Calculated properties

mTASK gives trigonal As2 Bi4 Se3 in P3̄m1, trigonal (under uniaxial strain of -3% in the [11̄00] direction) a calculated energy gap of 0.95 eV.
optB86b-vdW gives orthorhombic Co2 Ge2 Lu1 in Fmmm, orthorhombic a calculated energy gap of 0.00 eV.
DFT-r2SCAN gives Sr2PbO4 in I4/mmm (on the lattice of Sr2GeO4) a calculated energy gap of 2.14 eV. When unstrained Sr2PbO4 (orthorhombic Pbam) is measured, the band gap is 1.75 eV (powder, 300 K, UV-Vis diffuse reflectance).
DFT-HSE06 gives tetragonal lanthanum niobate (LaNbO₄) in P4/nbm, tetragonal a calculated energy gap of 5.31 eV. In the lab, LaNbO4 (monoclinic fergusonite, C2/c) shows a band gap of 4.35 eV (powder, UV-vis diffuse reflectance).
PBE0-1/3 gives cubic Ca3 Se4 Sn1 in Pm3̄m, cubic a calculated energy gap of 1.68 eV.
DFT-HSE06 gives AcKSe2 in R-3m (-3% biaxial strain in the (0001) plane) a calculated energy gap of 3.13 eV.
DD-r²SCANH predicts that rhombohedral Bi1 K1 Se1 Te1 in R3m, rhombohedral has a calculated energy gap of 1.97 eV.
DFT-HSE06 predicts that orthorhombic Ag1 Au2 Cs4 Cu1 in Pmm2, orthorhombic has a calculated energy gap of 0.00 eV.
evGW@r²SCAN predicts that triclinic F2 O2 Pt1 in P1̄, triclinic has a calculated energy gap of 3.63 eV.
HSE12+SOC gives ScTe in P-6m2 a calculated energy gap of 0.00 eV.
ωB97X gives c-boron nitride a calculated energy gap of 11.20 eV. Measurements on it find a band gap of 6.0 eV (cubic (zincblende), indirect).
DFT-r2SCAN gives rhombohedral Na2 O2 Pd1 in R3̄m, rhombohedral a calculated energy gap of 0.00 eV.
HSE06+D3(BJ) gives monoclinic Nb2 Pd1 S4 Se1 Te1 in Cm, monoclinic a calculated energy gap of 0.00 eV.
DFT-PBEsol gives stannite-type Cu₂ZnGeTe₄ (under uniaxial strain of -1.5% in the [100] direction) a calculated energy gap of 0.00 eV.
r²SCAN+rVV10 gives monoclinic As1 Ga1 In5 P1 Sb4 in Cm, monoclinic a calculated energy gap of 0.00 eV.
rev-vdW-DF2 gives cubic Y1 Zn2 Zr1 in Fm3̄m, cubic a calculated energy gap of 0.00 eV.
DFT-HSE06 predicts that monoclinic Ag3 Ba2 Cu1 O4 in C2/m, monoclinic has a calculated energy gap of 3.01 eV.
HISS gives tetragonal Ga1 Li1 Se4 Zn2 in I4̄2m, tetragonal a calculated energy gap of 3.22 eV.
DFT-PBEsol predicts that monoclinic Ba1 Ca4 P4 Sr1 in C2/m, monoclinic has a calculated energy gap of 1.46 eV.
GW (G₀W₀@r²SCAN) gives cubic Ag1 Ba1 Bi1 Sr1 in F4̄3m, cubic ((111) plane strained biaxially by +1.5%) a calculated energy gap of 0.42 eV.
optB86b-vdW gives orthorhombic ordered BeS₀.₂Te₀.₈ in Imm2, orthorhombic a calculated energy gap of 1.63 eV.
PBEsol+D3(BJ) gives tetragonal As4 Ca1 Pb2 Zn1 in I4̄, tetragonal a calculated energy gap of 0.00 eV.
HISS+SOC predicts that Mg2IrAl3 in P63/mmc has a calculated energy gap of 0.00 eV.
DFT-HSE06 predicts that monoclinic mercury(II) molybdate (HgMoO₄) in C2/c, monoclinic (under uniaxial strain of +0.8% in the [100] direction) has a calculated energy gap of 3.48 eV.
vdW-DF3-opt1 predicts that trigonal As2 C2 Hf1 W3 in P3m1, trigonal has a calculated energy gap of 0.00 eV.
DFT-r2SCAN gives rhombohedral barium metasilicate (BaSiO₃) in R3̄m, rhombohedral a calculated energy gap of 4.32 eV.
LDA (VWN) gives 3R-niobium diselenide in R3m, rhombohedral a calculated energy gap of 0.00 eV. In experiments on NbSe2 (trigonal prismatic polymorph), the band gap is 0 eV (a metal, no gap).
DFT-HSE06 gives AgBiS2 in P-4m2 (on the lattice of AgInS2) a calculated energy gap of 0.81 eV. In experiments on unstrained AgBiS2 (alloy, Fm-3m), the band gap is 0.79 eV (photothermal deflection spectroscopy).
DFT-HSE06 gives trigonal Ag1 F6 Ge1 Tl1 in P312, trigonal ((0001) plane strained biaxially by -4.5%) a calculated energy gap of 4.85 eV.
HSEsol gives chalcopyrite magnesium germanium phosphide a calculated energy gap of 2.01 eV. Measurements on MgGeP2 (sphalerite, F-43m) find a band gap of 2.0 eV.
HSEsol predicts that Na3MnH6 in R-3 has a calculated energy gap of 2.41 eV.
evGW@r²SCAN predicts that chalcopyrite AgAlSe2 in I-42d has a calculated energy gap of 2.75 eV. Experiment gives AgAlSe2 (I-42d) a band gap of 2.55 eV (chalcopyrite).